vdW-DF2 predicts that CoRu3 (space group Pmm2) has a net spin moment of 0.21 μ_B/atom. optB88-vdW predicts that CrSBr (chromium sulfide bromide) (space group Pmmn) (spins ferromagnetic) has a net spin moment of 1.00 μ_B/atom. Experiment gives CrSBr (orthorhombic layered van der Waals, Pmmn) a saturation moment per atom of 0.9167 μB (single crystal, in a saturating field, magnetization). WC predicts that NiCoFe2B2 (space group Fmm2) (+2.25% biaxial strain in the (001) plane) has a net spin moment of 0.69 μ_B/atom. PW91 gives CoNiSi (space group F-43m) (on the lattice of PtNiSi) a net spin moment of 0.56 μ_B/atom. LAK gives Ni2PtMn (space group Cmmm) (remark: not the ground state) a net spin moment of 1.41 μ_B/atom. DFT-r2SCAN predicts that CoNiO2 (space group P2/m) (+2.4% biaxial strain in the (001) plane) has a net spin moment of 0.00 μ_B/atom. r2SCAN+rVV10 gives AgCo (space group P-6m2) a net spin moment of 0.93 μ_B/atom. r2SCAN+rVV10 gives VSSe (space group P-6m2) a net spin moment of 0.31 μ_B/atom. rSCAN predicts that Ni3Pt2Fe3 (space group P4mm) has a net spin moment of 1.48 μ_B/atom. DFT-r2SCAN gives Co3BN3 (space group P4/mmm) (remark: not the ground state) a net spin moment of 0.93 μ_B/atom. DFT-PBE gives LuFeC2 (space group Amm2) a net spin moment of 0.26 μ_B/atom. DFT-PBE gives IrCoSr3O6 (space group R-3c) a net spin moment of 0.36 μ_B/atom. PBE+U predicts that NbV3Li3O8 (space group R-3m) (remark: not the ground state) has a net spin moment of 0.47 μ_B/atom. DFT-r2SCAN gives Ti2YScO6 (space group R32) (at 4.5 GPa) a net spin moment of 0.20 μ_B/atom. DFT (LDA) gives yavapaiite-type MoBaP2O8 (+1% biaxial strain in the (001) plane) a net spin moment of 0.17 μ_B/atom. DFT-PBE gives NiMgF4 (space group Cmmm) a net spin moment of 0.33 μ_B/atom. DFT-r2SCAN gives Cs5Mn3O6 (space group I-42d) a net spin moment of 1.00 μ_B/atom. DFT (LDA) predicts that fcc cobalt has a net spin moment of 1.60 μ_B/atom. When it is measured, the saturation moment per atom is 1.7 μB (fcc, bulk phase value). DFT-PBEsol gives Co7Mn (space group P4/mmm) a net spin moment of 1.35 μ_B/atom. revPBE predicts that FeCo (space group Cmmm) has a net spin moment of 2.24 μ_B/atom. Measurements on Fe0.5Co0.5 (Pm-3m) find a saturation moment per atom of 2.42 μB (magnetization). DFT-PBEsol gives Fe3Y (space group R-3m) (+1% biaxial strain in the (0001) plane) a net spin moment of 1.23 μ_B/atom. When unstrained Fe3Y (R-3m) is measured, the saturation moment per atom is 1.31 μB. TPSS gives CrNa2O2 (space group Immm) a net spin moment of 0.68 μ_B/atom. DFT-r2SCAN gives Mg2Fe2SiO7 (space group P-421m) a net spin moment of 0.00 μ_B/atom. DFT-r2SCAN predicts that CuPt2LiO6 (space group R32) has a net spin moment of 0.20 μ_B/atom. DFT-PBE gives Fe3Zr2Si (space group P63/mmc) a net spin moment of 0.65 μ_B/atom. LDA+U predicts that RuBiO3 (space group R3m) has a net spin moment of 0.00 μ_B/atom. DFT-r2SCAN gives CrCuSr2O4 (space group P4/mmm) (remark: not the ground state) a net spin moment of 0.48 μ_B/atom. rSCAN gives Pt2Co3Fe3 (space group Pmmm) (+0.75% uniaxial strain along [100]) a net spin moment of 1.88 μ_B/atom. DFT (LDA) gives FeBiSc2O6 (space group R3) (+4.5% biaxial strain in the (11-20) plane, other dimensions held) a net spin moment of 0.50 μ_B/atom. r2SCAN+D3(BJ)-ATM predicts that Cu3CdO4 (space group P3m1) has a net spin moment of 0.36 μ_B/atom. DFT-PBE predicts that AlRuLa2O6 (space group P4/mmm) (at 3 GPa) has a net spin moment of 0.04 μ_B/atom. DFT-PBEsol predicts that Co4MnW3P4 (space group Pm) (-0.8% biaxial strain in the (010) plane) has a net spin moment of 0.23 μ_B/atom.